| Compound | Space group | System | Method | Remark | Result | expt. |
|---|---|---|---|---|---|---|
| Hf2Ta4Al7 | R-3m | - | r2SCAN meta-GGA | the magnetic order is undecided | largest atom-resolved magnetic moment 0.14 μB; μ_0M_s 0.03 T; Fermi-level spin polarization magnitude 11 % | - |
| tetragonal Nb4N5 | I4/m | (0 0 1) facet, slab: large | RPBE | - | RPBE-calculated hydrogen adsorption energy ΔE_H* 0.02 eV; RPBE adsorption energy of OH -0.62 eV; ΔE(*H) − ΔE(*OH) (GGA-RPBE) 0.64 eV | - |
| orthorhombic Ba6Y6RhPd24Zn8 | Amm2 | - | r2SCAN meta-GGA | - | bulk modulus B 81 GPa | - |
| cubic GeO2 | Ia-3d | - | r2SCAN meta-GGA | - | net magnetic moment μ 0.00 μB per atom | - |
| orthorhombic Pd6PtAu2Hg9 | Cmmm | (1 0 0) facet | r2SCAN meta-GGA | - | surface formation energy 0.75 J m⁻² | - |
| rhombohedral CaMgTe2 | R-3m | - | r²SCAN+rVV10 | - | calculated smallest direct band-gap energy Eg,dir 3.11 eV | - |
| orthorhombic RbPd2 | Cmcm | - | r2SCAN meta-GGA | - | crystal density 6.85 g/cm3; decomposition energy ΔEd (compound minus competing phases) -30 meV atom⁻¹; E_coh 3.01 eV per atom; DOS at the Fermi level 0.43 per eV per atom | - |
| triclinic Cu5V12O30 | P-1 | - | r²SCAN+U | - | crystal density 4.26 g/cm3; decomposition energy ΔEd (compound minus competing phases) 13 meV atom⁻¹ | - |
| monoclinic Cs2Hf4Ta2N9 | C2/m | - | r²SCAN+rVV10 | - | calculated band gap Eg 0.00 eV | - |
| MgGaCrO4 | Imma | - | r2SCAN meta-GGA | - | modulus of rigidity (G) 82 GPa; Young's modulus E 213 GPa | - |
| monoclinic Hg2Be2AuAlTe6 | C2 | - | r²SCAN+rVV10 | - | crystal density 6.88 g/cm3; decomposition energy ΔEd (compound minus competing phases) 43 meV atom⁻¹; E_coh 2.94 eV per atom | - |
| orthorhombic MgTe2 | Pbca | - | G₀W₀@r²SCAN (with r²SCAN's spin-orbit coupling added) | - | calculated Eg^dir (G0W0+SOC) 2.01 eV; calculated difference between the direct and fundamental band gaps (G0W0+SOC) 0.00 eV | - |
| clinopyroxene ZnSiO3 | C2/c | - | r²SCAN+rVV10 | - | bulk modulus B 99 GPa | bulk modulus 73.9 GPa (single crystal, single-crystal X-ray P-V data to 1.92 GPa) |
| tetragonal RbInTe2 | I4/mcm | - | r²SCAN+rVV10 | - | enthalpy of formation -0.90 eV per atom | - |
| orthorhombic Ni3In2Si3O12 | Pnma | - | r2SCAN meta-GGA | - | volume per atom 11.3 A^3/atom | - |
| tetragonal Fe4Pd4B | I4/mmm | - | r2SCAN meta-GGA | - | enthalpy of formation -0.01 eV per atom | - |
| rhombohedral ScTaC2 | R-3m | (10-14) facet | r2SCAN meta-GGA | on (10−14), C next to Sc, H to C and Sc | Ea(CH4(g) dissociative adsorption, r2SCAN) 1.1 eV; CH4 dissociation barrier relative to the adsorbed molecule at the r2SCAN level 1.24 eV; CH4 dissociation TS energy (r2SCAN) 1.10 eV | - |
| tetragonal Ba3Ir4Ge16 | I4/mmm | - | r²SCAN+rVV10 | - | volume per atom 20.7 A^3/atom | - |
| hexagonal Na2LiSb | P6_3/mmc | - | r²SCAN+rVV10 | - | net magnetic moment μ 0.00 μB per atom | - |
| NiHfF7 | P21 | - | r²SCAN+rVV10 | - | enthalpy of formation -3.11 eV per atom | - |
| monoclinic ordered ZnSn0.5Si0.5N2 | Pc | - | the study of doping limits (r²SCAN, against HSE06's band edges) | - | p-type doping limit above the VBM 1.04 eV; n-type pinning energy below the CBM 0.24 eV | - |
| trigonal ordered Hf1.5Zr1.5W2N3S4Br2F | P3 | - | r2SCAN meta-GGA | - | modulus of rigidity (G) 19 GPa; Young's modulus E 49 GPa | - |
| tetragonal GeSi2N4 | I-42d | - | r2SCAN meta-GGA | - | volume per atom 10.1 A^3/atom | - |
| orthorhombic SrCoAl4 | Cmcm | - | r2SCAN meta-GGA | - | calculated band gap Eg 0.00 eV | - |
| rhombohedral Zr2InCBi | R3m | - | r2SCAN meta-GGA | - | crystal density 8.27 g/cm3; decomposition energy ΔEd (compound minus competing phases) 74 meV atom⁻¹; E_coh 5.33 eV per atom; DOS at the Fermi level 0.38 per eV per atom | - |
| triclinic In3Ir(BO3)4 | P-1 | - | r2SCAN meta-GGA | - | enthalpy of formation -2.10 eV per atom | - |
| trigonal ZnGeO3 | P3_112 | - | HSE06 with spin-orbit coupling where it matters, at 300 K | - | HSE06 electron DOS mass 0.28 m_e | - |
| tetragonal Zn15PtTe16 | I-42m | (1 1 0) facet | the study of adsorption in HSE06 (starting from r²SCAN+rVV10's structures) | - | H adsorption energy (HSE06) -0.21 eV | - |
| monoclinic V16Mo16O87Se | Cm | - | HSE06 hybrid DFT | - | calculated band gap with SOC 1.30 eV | - |
| monoclinic GdAg12Cd11ZnGa11Te36 | Cm | - | r²SCAN+rVV10 | - | bulk modulus B 45 GPa | - |
| 51R-SiC | R3m | - | HSE06 hybrid DFT | - | calculated band gap Eg 2.93 eV | SiC (α, P63mc): band gap 3.03 eV |
| Sc3Al5O12 | Ia-3d | - | r²SCAN, with faces that a learned potential relaxed and DFT didn't | - | energy of formation of a 5 nm nanocrystal based on surface slabs optimised with an ML potential instead of DFT -3.333 eV per atom | - |